When BaAg2SiSTe3 in Cm is calculated with r2SCAN, the softest optical mode frequency at q = 0 (negative if unstable) is 12.96 cm-1.
We ran r2SCAN on HgBe3S3Se in No. 160 (uniaxially strained by +2% along [11-20]) (remark: without LO-TO splitting) and found that its maximum zone-center phonon frequency (no LO-TO splitting) is 645 cm-1.
We ran HISS on Co2ZnGe in No. 65 and found that its atomic volume is 11.2 Å³ per atom.
As measured, WO3 (P21/c) has a band gap of 2.8 eV (n-type). We ran LDA on gamma-tungstia (uniaxially strained by -3% along [100]) and found that its theoretical band-gap energy is 1.91 eV.
When BaInAlGe2 in No. 156 is calculated with PBEsol (remark: without LO-TO splitting), the maximum zone-center phonon frequency (no LO-TO splitting) is 252 cm-1.
We ran PET-OMat-S (machine-learned potential) on Ca4Au in No. 221 and found that its formation energy per atom is -0.32 eV atom⁻¹.
When Zr2ZnAl in No. 139 is calculated with HSE12s, the theoretical band-gap energy is 0.00 eV.
We ran r²SCAN+D3(BJ)-ATM on BaHfBi2O8 in No. 12 and found that its formation energy per atom is -1.89 eV atom⁻¹.
We ran PBEsol on Zr2GaC in No. 160 and found that its elastic constant C13 is 68.18 GPa, its elastic constant C33 is 236.3 GPa, its elastic constant C44 is 77.21 GPa, its Drude ħω_p (rms average over x, y and z) is 3.911 eV, its ħω_p,ab is 4.581 eV and its Drude ħω_p (c-axis component) is 1.978 eV.
When CsSbCl6 in R-3 (-2.4% biaxial strain in the (0001) plane) is calculated with r2SCAN, the theoretical band-gap energy is 2.48 eV.
We ran HISS+SOC on RbHgGaF6 in P312 and found that its elastic constant C33 is 27.52 GPa, its elastic constant C44 is 11.05 GPa, its VRH Poisson's ratio is 0.338, its longitudinal acoustic velocity (polycrystalline average) is 3.134 km/s, its polycrystalline transverse sound velocity is 1.550 km/s and its elastic Debye temperature θD is 196.4 K.
When AgBiF4 in No. 123 is calculated with rMS-RPBEl, the formation energy per atom is -1.70 eV atom⁻¹.
We ran PBEsol on SrSnF6 in No. 148 and found that its atomic volume is 20.3 Å³ per atom.
We ran PBEsol on AcInS2 in No. 11 and found that its static dielectric constant κ is 27.2.
We ran N12 on AgRbK2OI2 in No. 107 (remark: doubtful) and found that its harmonic mean of the directional hole effective masses is 3.245 m0.
When Ta3Rh5 in No. 65 (+0.8% equibiaxial strain in (001)) is calculated with WC, the electronic DOS in a window of about ±0.2 eV centered on the Fermi energy is 0.799 states/eV per atom.
We ran PBEsol on zinc-blende cadmium monosulfide in No. 216 (shear strain of +4.5% between the [110] and [001] directions) and found that its E(ε) − E(0) is 4.095 meV per atom and its stress in shear is 1.175 GPa.
We ran HSE06 on VRuIrGa in F-43m (at 3 GPa) and found that its magnetic moment is 0.25 Bohr magnetons per atom.
When BaZr2As2 in No. 139 is calculated with PBEsol, the elastic constant C33 is 76.99 GPa, the elastic constant C44 is 37.05 GPa, the Drude ħω_p (rms average over x, y and z) is 3.600 eV, the ħω_p,ab is 3.789 eV, the Drude ħω_p (c-axis component) is 3.188 eV and the direction-averaged ρλ is 15.39 10⁻¹⁶ Ω m².
When Rb2Li2ThO4 in No. 12 is calculated with HSE06, the lattice parameter a is 12.78 Å, the lattice parameter b is 3.620 Å, the c is 6.827 Å, the density is 5.462 g/cm³, the mean nearest-neighbour distance is 2.206 Å and the angle between the a and c axes of the conventional cell is 112.3 degrees.
When Li5PS in P4/mmm is calculated with BEEF-vdW (remark: without LO-TO splitting), the maximum zone-center phonon frequency (no LO-TO splitting) is 550 cm-1.
We ran MS2 on CsKH2I4 in I422 (on the lattice of CsRbH2I4) and found that its theoretical direct band gap is 4.195 eV.
When SrTlGaP2 in No. 12 is calculated with PBEsol (remark: doubtful: it relaxed to a cell whose proportions differ from the given one's by over 8%), the atomic volume is 24.4 Å³ per atom.
In experiments on unstrained WSe2 (P63/mmc), the thermal conductivity is 40 W/(m K) (in the basal plane, 295 K, time-domain thermoreflectance) and the thermal conductivity is 2.2 W/(m K) (along c, 295 K, time-domain thermoreflectance). When 2H-tungsten(IV) selenide (shear strain of +1.5% between the [11-20] and [0001] directions) is calculated with PET-OMat-S+D3(BJ) (machine-learned potential), the average lattice thermal conductivity at 300 K is 33.56 W m⁻¹ K⁻¹, the phonon thermal conductivity perpendicular to the c-axis at 300 K is 49.26 W m⁻¹ K⁻¹, the c-axis phonon thermal conductivity κph at T = 300 K is 2.156 W m⁻¹ K⁻¹ and the average lattice thermal conductivity of the isotopically pure crystal at 300 K is 36.46 W m⁻¹ K⁻¹.
When spinel cadmium indium oxide in No. 227 is calculated with GW (G0W0@r²SCAN), the theoretical band-gap energy is 2.30 eV.
We ran PBEsol+D3(BJ) on CsRbLiAlH6 in No. 156 and found that its harmonic mean of the directional hole effective masses is 0.511 m0.
When Pt3Cd in No. 65 is calculated with rev-vdW-DF2, the theoretical band-gap energy is 0.00 eV.
When BeZnSeTe in No. 25 (uniaxially strained by +3.6% along [001]) is calculated with LDA, the theoretical band-gap energy is 1.20 eV.
When Ta8Al in I4/mmm (+1% biaxial strain in the (001) plane, other dimensions held) is calculated with EAM (force field) (remark: without LO-TO splitting), the maximum zone-center phonon frequency (no LO-TO splitting) is 237 cm-1.
When BaMg3La2 in No. 123 (uniaxially strained by -4.5% along [110]) is calculated with HISS, the atomic volume is 34.3 Å³ per atom.
We ran HSE06 on orthorhombic tungsten diphosphide ((100) biaxial strain, ε∥ = +2%, ε⊥ = 0) and found that its electronic DOS in a window of about ±0.2 eV centered on the Fermi energy is 0.131 states/eV per atom, its E(ε) − E(0) is 18.56 meV per atom and its direction-averaged in-plane stress σip (positive for tension) is 9.785 GPa.
We ran BEEF-vdW on 1T-CrTe2 in P-3m1 (remark: without LO-TO splitting) and found that its maximum zone-center phonon frequency (no LO-TO splitting) is 218 cm-1.